Computed values

According to PBEsol, W3ZrSe8 (Pmm2) (+1% [001] uniaxial strain) has a density of states within about 0.4 eV of the Fermi energy of 0.319 states/eV per atom.

According to PBEsol, Fe7Pt8Co (Cmmm) has a density of states within about 0.4 eV of the Fermi energy of 0.834 states/eV per atom, a spin polarization near the Fermi level of -36.67 % and a largest on-site spin moment of 2.880 Bohr magnetons.

At the LDA level, W2GeSiO8 (Pmmm) shows a density of states within about 0.4 eV of the Fermi energy of 0.297 states/eV per atom.

According to PBEsol, HfZr6TiN8 (P2/m) has a density of states within about 0.4 eV of the Fermi energy of 0.331 states/eV per atom.

According to MS2, Hf2TaNbC4 (I4/mmm) has a density of states within about 0.4 eV of the Fermi energy of 0.274 states/eV per atom.

At the LDA level, Fe3Ni3Se8 (C2/m) (-4.5% biaxial strain parallel to (001)) shows a density of states within about 0.4 eV of the Fermi energy of 0.779 states/eV per atom, a spin polarization near the Fermi level of -5.01 %, a largest on-site spin moment of 0.443 Bohr magnetons and a mean in-plane normal stress in the tension-positive convention of -11.42 GPa.

According to PBE, GeV7C7Sn (P3m1) has a density of states within about 0.4 eV of the Fermi energy of 0.722 states/eV per atom.

At the PBEsol level, spinel HgCr2S4 shows a density of states within about 0.4 eV of the Fermi energy of 0.091 states/eV per atom, a spin polarization near the Fermi level of 40.25 % and a largest on-site spin moment of 2.657 Bohr magnetons. In experiments on it, the ordered moment is 2.7 μB (for Cr, give or take 0.1, at 1.5 K, by neutron diffraction, on a powder).

At the PBE level, HfZr2NbO8 (Amm2) (remark: doubtful: a missing or small moment may come from starting with too little spin, or none) shows a density of states within about 0.4 eV of the Fermi energy of 0.300 states/eV per atom.

According to BLYP, Fe2CoCu (Pmmm) has a density of states within about 0.4 eV of the Fermi energy of 0.980 states/eV per atom, a spin polarization near the Fermi level of -31.07 % and a largest on-site spin moment of 2.493 Bohr magnetons.

According to rev-vdW-DF2, W3N8 (Cmmm) has a density of states within about 0.4 eV of the Fermi energy of 0.747 states/eV per atom.

At the TPSS level, Ta3AlC2 MAX phase shows a density of states within about 0.4 eV of the Fermi energy of 0.190 states/eV per atom.

According to PBE, Ta2NbWAl12 (Pmmm) has a density of states within about 0.4 eV of the Fermi energy of 0.239 states/eV per atom.

According to r²SCAN, Ru2CoPdSi8 (R-3m) has a density of states within about 0.4 eV of the Fermi energy of 0.381 states/eV per atom.

At the PBEsol level, SrLa (Cmmm) (remark: doubtful) shows a density of states within about 0.4 eV of the Fermi energy of 1.655 states/eV per atom.

At the PBE+D3 level, SrAl3Ga (Cmme) shows a density of states within about 0.4 eV of the Fermi energy of 0.259 states/eV per atom and an energy relative to the ordered I-4m2 structure of -2.799 meV per atom.

According to WC, HfTi3Si4 (Pm) (ordered Pm structure with 30% unlike-atom pairs) has a density of states within about 0.4 eV of the Fermi energy of 0.375 states/eV per atom.

At the r²SCAN level, WMoTe4 (P21/m) (-1.6% biaxial strain in the (001) plane) shows a density of states within about 0.4 eV of the Fermi energy of 0.266 states/eV per atom.

According to WC, TiSiGeNbO8 (I-4m2) has a density of states within about 0.4 eV of the Fermi energy of 0.309 states/eV per atom, a spin polarization near the Fermi level of 65.92 % and a largest on-site spin moment of 0.567 Bohr magnetons.

According to PBE, ZrMoS4 (P3m1) has a density of states within about 0.4 eV of the Fermi energy of 0.367 states/eV per atom.

At the PBEsol level, Nb3WSi8 (Immm) shows a density of states within about 0.4 eV of the Fermi energy of 0.286 states/eV per atom.

According to PBEsol, Pd2Au2In3Sn (Amm2) (+2.4% [001] uniaxial strain) has a density of states within about 0.4 eV of the Fermi energy of 0.331 states/eV per atom and a uniaxial stress (+ tensile, − compressive) of 2.115 GPa.

At the PBE level, Ta3Ni4 (R-3) shows a density of states within about 0.4 eV of the Fermi energy of 0.991 states/eV per atom.

According to PBEsol, ZrTi9Ge6 (Amm2) (-0.8% biaxial strain in the (010) plane) has a density of states within about 0.4 eV of the Fermi energy of 0.701 states/eV per atom, an energy relative to the unstrained structure of 2.329 meV per atom and a mean in-plane normal stress in the tension-positive convention of -2.244 GPa.